Crystal; Symmetry; Case; measured; Theory; Remark; Result
rhombohedral Pt6Ga8Si; #148; neutral point defect V_Pt, supercell of 30 atoms; -; DFT (PBEsol); -; electronic density of states near the Fermi level (within about 0.4 eV) 0.249 states/eV per atom
trigonal In3AlN3P; #156; (11-20) facet, film 3.5 angstroms in thickness; -; HSE06 hybrid DFT; -; theoretical Eg 2.52 eV
orthorhombic BaCu2P4; #70; -; -; HSE12s; -; electronic density of states near the Fermi level (within about 0.4 eV) 0.070 states/eV per atom
In3Ga3P2Sb3As; P1; -; -; evGW0@r2SCAN; -; theoretical Eg 0.51 eV
LaAg2SnGe; I4mm; Si substituting for Ge, 1 in 5; -; MACE-MPA-0 (machine-learned potential); -; substitution energy E_sub 0.08 eV
orthorhombic rubidium iodate; #31; point defect F_O (2-fold site), 1 out of 24; undoped RbIO3 (R3m): optical gap 4.0 eV (at an unstated temperature); DD-r2SCANH; -; "theoretical max. energy gap near EF 3.490 eV; theoretical electronic gap between occupied and empty levels 3.490 eV; total spin moment ms of the cell 1 μB; maximum local spin moment 0.168 μB"
tetragonal Fe7PtNi6; #123; point defect Mn_Fe (site 1 of 4), doped with 7.14% manganese; -; DFT (PBEsol); -; "unit-cell edge length a 2.529 angstrom; cell parameter along the c axis 24.61 angstrom; average distance from the dopant site to its 12 nearest neighbors 2.558 angstrom; atomic volume change ΔΩ/Ω0 0.136 %"
Y2ZnMnO6; C2/m; neutral Zn vacancy, 40-atom cell; -; HSE06 hybrid DFT; -; "theoretical max. energy gap near EF 3.007 eV; theoretical electronic gap between occupied and empty levels 0.000 eV; total spin moment ms of the cell 10 μB; maximum local spin moment 2.745 μB"
RuH; Fm-3m; (110) surface, 5.6 Å film; -; DFT (PBEsol); -; electronic density of states near the Fermi level (within about 0.2 eV) 0.757 states/eV per atom
tetragonal SrMnSi; #129; -; -; N12; -; V/N 22.7 Å³ per atom
monoclinic ZrSe2Cl2; #12; 2D sheet, number of layers: 1; -; r2SCAN+D3(BJ); -; ionization potential (IP) 6.17 eV
tetragonal Y2ScAg; #123; point defect Ta_Sc, 1 out of 8; -; HSE06 hybrid DFT; -; electronic density of states near the Fermi level (within about 0.4 eV) 0.982 states/eV per atom
tetragonal CeIrGe3; #107; point defect Si_Ge (4-fold site), 1 out of 15; -; DFT-LDA; doubtful: it includes the strain energy of another functional's geometry; substitution energy E_sub -0.33 eV
BaCa4Zn; P4/mmm; (110) surface, 5.4 Å film; -; DFT-LDA; doubtful; electronic density of states near the Fermi level (within about 0.2 eV) 1.330 states/eV per atom
orthorhombic Ta2NbRu3GeSi2; #38; -; -; LAK; -; theoretical Eg 0.00 eV
3R-silver aluminate; -; point defect Ni_Al, 1 out of 7; -; DFT (PBEsol); -; "total spin moment ms of the cell 1.001 μB; maximum local spin moment 0.759 μB"
trigonal HfSnSe4; #164; vanadium dopant on a tin site, 1 out of 6; -; r2SCAN+D3(BJ); doubtful; total spin moment ms of the cell 1 μB
triclinic In2GaPAs2; #1; neutral point defect Ga_In (site 2 of 3), 36-atom supercell, referenced to the pure elements; -; r2SCAN+D3(BJ)+SOC; doubtful: it includes the strain energy of another functional's geometry; formation energy 0.02 eV
monoclinic Co3NiB4; #8; -; -; optPBE-vdW; -; V/N 8.0 Å³ per atom
cubic MgFeRhPt; #216; (1 1 0) facet, film 6.4 angstroms in thickness; -; HSE06 hybrid DFT; doubtful: it includes the strain energy of another functional's geometry; surface energy γ 1.71 J/m2
orthorhombic Ir2Co3Rh; #25; -; -; DFT (PBEsol); -; "unit-cell edge length a 2.629 angstrom; unit-cell edge length b 3.611 angstrom; cell parameter along the c axis 7.737 angstrom; density ρ 15.02 g/cc; nearest-neighbor distance averaged over all atoms 2.509 angstrom; average distance d_avg from Rh to the 12 nearest atoms 2.577 angstrom"
rhombohedral CdZn4Se4Te; #160; (11-20) facet, film 4.1 angstroms in thickness; -; r2SCAN meta-GGA; -; theoretical Eg^dir 2.769 eV
tetragonal MnFe2Al; #139; -; -; N12; -; maximum local spin moment 1.989 μB
triclinic Sc8TiC6; #1; two widely spaced dopants; -; PET-MAD-S 1.6 (machine-learned potential); -; energy change ΔE on forming the pair from isolated defects -0.035 eV